First-principles data

We ran BLYP on B2PSb [R3m] and found that its CBM effective mass is 0.32 m0.
We ran r2SCAN+rVV10 on AlBAs₂ [Amm2] (remark: doubtful: it includes the strain energy of another functional's geometry) and found that its enthalpy of formation is 0.3 eV/atom.
When ordered Sn₀.₅Ge₀.₂₅Si₀.₂₅O₂ [Cmmm] is calculated with PBE, the length of lattice vector a is 6.427 angstrom, the lattice constant b is 6.566 angstrom, the lattice constant c is 6.070 angstrom, the ρ is 6.043 g/cm3 and the nearest-neighbor distance averaged over all atoms is 1.882 angstrom.
When HfGeSi₄N₈ [R3m] (ε_biax = -3% in the (101̄0) plane, all other strains zero) is calculated with PBE0@PBE, the calculated minimum direct band gap is 3.492 eV.
We ran r²SCAN on Cu2GaInO4 [P-3m1] and found that its CBM effective mass is 0.48 m0.
When CoNiGe₂ [Pmn2₁] is calculated with PBEsol, the ρ is 8.466 g/cm3, the nearest-neighbor distance averaged over all atoms is 2.312 angstrom, the length of lattice vector a is 3.336 angstrom, the lattice constant b is 5.275 angstrom, the lattice constant c is 5.861 angstrom and the mean distance d_avg of the 8 nearest atoms from the Ge site is 2.487 angstrom.
In experiments on Pt3In (Pm-3m), the volume is 15.86 Å³/atom (diffraction). When L12 Pt₃In is calculated with PET-MAD-S 1.6 (machine-learned potential), the mean atomic volume is 16 Å^3/atom.
We ran PBE on Sm₃Co₆Zn₂ [Im3̄m] and found that its length of lattice vector a is 8.979 angstrom.
When PAsO₄ [Pnma] is calculated with r2SCAN+rVV10 (remark: without LO-TO splitting), the ω_max(Γ) is 1262 1/cm.
We ran LAK on GeSiCSn [R3m] and found that its DOS near EF (about ±0.2 eV) is 0.186 states/eV per atom.
We ran PBE on WNi₂ [I4/mmm] and found that its enthalpy of formation is 0.0 eV/atom.
As measured, GaAl3O6 (alloy, R-3c) has a band gap of 7.88 eV (film, XPS energy-loss onset). When GaAl3O6 [R-3] is calculated with PBE0@PBE, the calculated minimum direct band gap is 7.136 eV.
When TiAu₂ [I4/mmm] is calculated with PBEsol (remark: without LO-TO splitting), the ω_max(Γ) is 228 1/cm.
When cubic SrTiO₃ [Pm3̄m] is calculated with PBEsol+U (remark: doubtful: it includes the strain energy of another functional's geometry), the relative total energy (P63/mmc phase taken as zero) is -55.23 meV atom⁻¹.
When a two-dimensional crystal of SnS (uniaxial Δa/a0 = +3.2% at fixed transverse dimensions, with a the shortest lattice vector) is calculated with GLLB-SC (remark: doubtful: the k-points may have missed a band edge, or a crossing of bands), the calculated minimum direct band gap is 2.385 eV.
When cubic perovskite PbSnO₃ [Pm3̄m] is calculated with PBEsol, the CBM effective mass is 0.22 m0.
We ran PBE+SOC on Co2GaAl [P4/mmm] and found that its DOS near EF (about ±0.2 eV) is 0.535 states/eV per atom and its average Fermi velocity is 2.502 10⁵ m/s.
We ran PBE on NiCuGe2 [Pnnm] and found that its mean atomic volume is 15 Å^3/atom.
We ran HSE06@PBE on Sr2HfZrO6 [P4/mmm] and found that its calculated band gap is 5.3 eV.
As measured, unstrained SiO2 (phase not stated) has a band gap of 9.0 eV (indirect). When beta-tridymite SiO₂ (shear strain of +4.5% between the [11̄00] and [112̄0] directions) is calculated with HSE06@PBE, the calculated band gap is 7.1 eV.
When CaNb₂O₆ [P4₂/mnm] (under biaxial strain of -1.2% in the (001) plane) is calculated with PW91, the CBM effective mass is 1.12 m0.
When In₄N₃As [Amm2] (under biaxial strain of -1% in the (010) plane) is calculated with PBEsol, the calculated band gap is 0.0 eV.
Experiment gives ThGa2 (P6/mmm) a volume of 22.17 Å³/atom (diffraction). When ThGa₂ [P6/mmm] is calculated with PET-OMat-S (machine-learned potential), the mean atomic volume is 22 Å^3/atom.
When ordered Zn₀.₅Hg₀.₅Te [R3m] (under biaxial strain of +1% in the (0001) plane) is calculated with PBE, the length of lattice vector a is 4.570 angstrom, the lattice constant c is 22.09 angstrom, the ρ is 6.498 g/cm3, the nearest-neighbor distance averaged over all atoms is 2.732 angstrom, the minimum first-shell distance around Te is 2.667 angstrom and the longest Te bond length in the first coordination shell is 2.854 angstrom.
When Ge0.25Si0.75 (diamond-type random alloy, Fd-3m) is measured, the highest zone-centre phonon is 502 cm⁻¹ (film, 300 K, Raman scattering). When ordered Ge₀.₂₅Si₀.₇₅ [P2/m] (under biaxial strain of +2.4% in the (001) plane) is calculated with GFN1-xTB (tight binding) (remark: without LO-TO splitting), the ω_max(Γ) is 425 1/cm.
When TaSiC2 [P63mc] (+3.6% shear strain between [1-100] and [11-20]) is calculated with MACE-MPA-0 (machine-learned potential), the energy difference ΔE with respect to the unstrained lattice is 3.799 meV atom⁻¹ and the shearing stress is 2.694 GPa.
When CrFe₂V₂Si₃ [Ibam] is calculated with PBE, the maximum site-projected spin moment is 1.630 μ_B.
When Cd₂HgS₃ [I4̄m2] is calculated with PBEsol (remark: without LO-TO splitting), the ω_max(Γ) is 282 1/cm.
We ran PBE+D3(BJ) on Sb2S3 [R-3m] (remark: doubtful: the gap is so narrow that the bands may be inverted) and found that its CBM effective mass is 0.17 m0.
Experimentally, unstrained TaP (I41md) has a band gap of 0 eV (metallic, no gap). When TaP [P6̄m2] (under biaxial strain of -2.25% in the (112̄0) plane) is calculated with PW91, the calculated band gap is 0.0 eV.
When Co₂PtPd₂Si₅ [P4mm] is calculated with PBEsol, the enthalpy of formation is -0.4 eV/atom.
When ilmenite-type MgSnO₃ (under 2.5 GPa pressure) is calculated with r²SCAN, the CBM effective mass is 0.32 m0.